* YB₁₂ (space group #225): r2SCAN B0 223 GPa
* Ca₃Ge₂P₄ (space group #14): r2SCAN+rVV10 B0 60 GPa
* In₃AlO₆ (space group #206): r2SCAN B0 181 GPa
* Ag2ZnGeSeS3 (space group Cm): r2SCAN B0 63 GPa
* I-Cu₂WSe₄: r2SCAN+rVV10 B0 29 GPa
* Cu₂CdSnTe₂Se₂ (space group #5): r2SCAN+rVV10 B0 57 GPa
* gamma-P₃N₅ (space group #44): r2SCAN B0 146 GPa [experiment: bulk modulus = 116 GPa (powder, synchrotron XRD in a diamond anvil cell to 32.6 GPa)]
* Zn₄TeSe₃ (space group #31): r2SCAN+rVV10 B0 63 GPa
* beta-brass (CuZn) (space group Pm-3m): r2SCAN B0 136 GPa [experiment: bulk modulus = 116.1 GPa (298 K, adiabatic, from single-crystal elastic constants, ultrasonic)]
* Lu2Ru (space group I4/mcm): r2SCAN B0 90 GPa
* Mo₉O₂₆ (space group #13): r2SCAN+U B0 99 GPa
* Cu₃PS₄ (space group #31): r2SCAN B0 88 GPa
* InNb₃N₄ (space group #221): r2SCAN B0 262 GPa
* Ni₇B₃ (space group #186): r2SCAN B0 244 GPa
* Ce₃Pt₃Bi₄ (space group #220), spin-paired calculation: r2SCAN B0 93 GPa [experiment: Ce3Pt3Bi4 (I-43d): bulk modulus = 95 GPa (approximate, low-temperature limit (T to 0 K), neutron diffraction under pressure)]
* Mo5B6 (space group Cmmm): r2SCAN B0 324 GPa
* KDyTe₂ (space group #166): r2SCAN B0 31 GPa
* Sc₄Co₃Ru (space group #123): r2SCAN B0 106 GPa
* matlockite-type BaBrF (space group P4/nmm): r2SCAN B0 41 GPa [experiment: bulk modulus = 38 GPa]
* NaBiTe₂ (space group #227): r2SCAN+rVV10 B0 34 GPa
* Y6P5 (space group C2/m): r2SCAN B0 78 GPa
* NaBO₂ (space group #167): r2SCAN B0 54 GPa
* eta-Ti₄Zn₂N: r2SCAN B0 156 GPa
* Mg₄CdSe₅ (space group #160): r2SCAN+rVV10 B0 51 GPa